Calculated properties

Task: estimate the GW (G₀W₀@r²SCAN) result for ordered KMg0.5Cd0.5P (P-4m2, tetragonal) (on the lattice of K2MgCdAs2).
Answer: theoretical direct band gap 1.679 eV

Task: estimate the SCAN0 result for BAl2As3 (P3m1, trigonal).
Answer: theoretical direct band gap 1.959 eV

Q: What does revPBE0 give for LuAlTa2O8 (P2/m)?
A: The theoretical direct band gap is 4.756 eV.

Task: estimate the HSE06 result for AgInC4N4 (P-43m) (at 1.5 GPa).
Answer: theoretical direct band gap 5.715 eV

Task: estimate the HSE06 result for Mg6S5Se (C2/m, monoclinic).
Answer: theoretical direct band gap 3.623 eV

Q: What does PBE0 give for Ag2ZnGeTe4 (I-4) (+1.2% shear strain between [100] and [001])?
A: The theoretical direct band gap is 1.452 eV.

Q: What does HSE06 give for AgZn3InS5 (P1, triclinic)?
A: The theoretical direct band gap is 2.453 eV.

Q: What does PBEsol give for SrTaNO2 (Ima2, orthorhombic)?
A: The theoretical direct band gap is 1.012 eV.
Experiment gives SrTaNO2 (alloy, I4/mcm) a band gap of 2.11 eV.